Computed values

Within BLYP, SrIn₂O₄ (Pnma, no. 62) is found to have a calculated VBM–CBM gap of 1.67 eV. In the lab, SrIn2O4 (Pnma) shows a band gap of 3.8 eV (orthorhombic, powder, UV-vis diffuse reflectance).
InSb2Se4Br (C2/m) was studied in HSE06+D3, where its heat of formation equals -0.48 eV per atom.
KNb₃O₈ (Cmcm, no. 63) was studied in revPBE+D3, where its lattice parameter a equals 3.806 Å, its b lattice parameter equals 21.393 Å and its cell length c equals 8.999 Å. In experiments on it, a = 3.799, b = 21.16, c = 8.903 Å (diffraction, on the paper's own axes).
Within rev-vdW-DF2, Na₃Sn₂ClF₆ (R-3c, no. 167) is found to have a lattice parameter a of 5.753 Å and a cell length c of 43.415 Å. When it is measured, a = 5.741, c = 43.503 Å (296 K, X-ray diffraction).
NdScO3 (Pnma) was studied in BLYP, where its εs equals 29.2. In the lab, it shows a static permittivity of 27 (perovskite, polycrystal).
Within HSE, Lu₅Sn₃ (P6₃/mcm, no. 193) is found to have a volume per atom of 26.6 Å^3/atom.
HfAu₃ (Pmmn, no. 59) was studied in GGA-PBE, where its heat of formation equals -0.49 eV per atom.
ZnTe (F-43m) was studied in r²SCAN+rVV10, where its ω_max(Γ) with LO-TO splitting equals 207 1/cm and its zone-center LO phonon frequency equals 207 1/cm. In the lab, it shows a zone-centre LO phonon of 26 meV.
Ti₃SiC₂ (P6₃/mmc, no. 194) was studied in MS2, where its longitudinal sound velocity equals 9.40 km s⁻¹, its S-wave velocity VS equals 5.79 km s⁻¹ and its Debye temperature equals 832 K. Experimentally, Ti3SiC2 (P63/mmc) has a longitudinal speed of sound of 9100 m/s, or 9.1 km/s (312 MAX phase), a transverse speed of sound of 5.613 km/s (polycrystal, ultrasonic pulse-echo) and a Debye temperature of 608 K (312 MAX phase, diffraction).
Within BEEF-vdW, B2 YMg (Pm-3m) is found to have an effective isotropic shear modulus μ of 22.4 GPa, a polycrystalline elastic modulus E of 57.2 GPa, an isotropic Poisson's ratio of 0.279, a C11 of 55.8 GPa, a C12 of 36.9 GPa and a C13 of 36.9 GPa. Experiment gives YMg (Pm-3m) a shear modulus of 26.8 GPa (Voigt average from measured stiffnesses), a C11 of 53.3 GPa and a C12 of 36.4 GPa.
hexagonal MgB₂ was studied in HSE, where its bulk modulus B equals 154 GPa. Experiment gives it a bulk modulus of 143.9 GPa (ceramic, resonant ultrasound spectroscopy).
Within G0W0@PBE, YLF (LiYF₄) (on the r2SCAN structure) is found to have a calculated min. direct gap of 12.14 eV. Experiment gives it a band gap of 10.0 eV (scheelite).